{"compound": "InPb4Te5", "space_group": "C2/m", "method": "r²SCAN+rVV10", "heat of formation [eV per atom]": -0.4}
{"compound": "HgErRbTe3", "space_group": "Cmcm", "method": "HSE06+D3", "heat of formation [eV per atom]": -1.1}
{"compound": "MgPbF6", "space_group": "R-3", "method": "r2SCAN", "heat of formation [eV per atom]": -2.8}
{"compound": "SnCu2Br6", "space_group": "P21/c", "method": "r²SCAN+rVV10", "heat of formation [eV per atom]": -0.5}
{"compound": "Aurivillius-phase Ta2Bi2SrO9", "space_group": "Cmc21", "method": "r²SCAN+rVV10", "heat of formation [eV per atom]": -2.7}
{"compound": "NbRh", "space_group": "P4/mmm", "method": "r2SCAN", "heat of formation [eV per atom]": -0.5}
{"compound": "Cd3Pd", "space_group": "I4/mmm", "method": "r2SCAN", "heat of formation [eV per atom]": -0.3}
{"compound": "ilmenite TiMgO3", "method": "r2SCAN", "heat of formation [eV per atom]": -3.3, "expt.": "formation enthalpy -1572.6 kJ/mol (geikielite, 298.15 K)"}
{"compound": "CuC6O2NH4", "space_group": "Fdd2", "method": "r²SCAN+rVV10", "heat of formation [eV per atom]": -0.2}
{"compound": "CaFe2O4-type Y2SrO4", "method": "r²SCAN+rVV10", "heat of formation [eV per atom]": -3.7}
{"compound": "Sr2CaB2O6", "space_group": "C2/c", "method": "HSE06", "heat of formation [eV per atom]": -3.0}
{"compound": "TlSbF6", "space_group": "R-3m", "method": "r²SCAN+U", "heat of formation [eV per atom]": -2.5}
{"compound": "YCl", "space_group": "R-3m", "method": "r²SCAN+rVV10", "heat of formation [eV per atom]": -1.8}
{"compound": "CrSb3C8N8H20F24", "space_group": "P1", "method": "r²SCAN+rVV10", "heat of formation [eV per atom]": -1.3}
{"compound": "Ru4BaSb12", "space_group": "Im-3", "method": "r2SCAN", "heat of formation [eV per atom]": -0.4}
{"compound": "DyRb5O4", "space_group": "Pmmn", "method": "r2SCAN", "heat of formation [eV per atom]": -1.8}
{"compound": "Sn2MnSe4", "space_group": "R-3m", "method": "r²SCAN+rVV10", "heat of formation [eV per atom]": -0.6}
{"compound": "Y3ZrO6", "space_group": "R-3", "method": "r2SCAN", "heat of formation [eV per atom]": -3.7}
{"compound": "Nb7AgLi24O32", "space_group": "R3m", "method": "r2SCAN", "heat of formation [eV per atom]": -2.4}
{"compound": "NH4PbBr3", "space_group": "Pnma", "method": "r²SCAN+rVV10", "heat of formation [eV per atom]": -0.7}
{"compound": "SnZnCu2S4", "space_group": "I-42m", "method": "r²SCANh", "heat of formation [eV per atom]": -0.6, "expt.": "SnZnCu2S4 (I-4): formation enthalpy -468 kJ/mol (at 298 K, by reaction calorimetry from simple sulphides)"}
{"compound": "ZrRb2Br6", "space_group": "Fm-3m", "method": "r²SCAN+rVV10", "heat of formation [eV per atom]": -1.9}
{"compound": "In3MgSr", "space_group": "I-4m2", "method": "r²SCAN+rVV10", "heat of formation [eV per atom]": -0.4}
{"compound": "Cd5TeSe4", "space_group": "I-4", "method": "r²SCAN+rVV10", "heat of formation [eV per atom]": -0.7}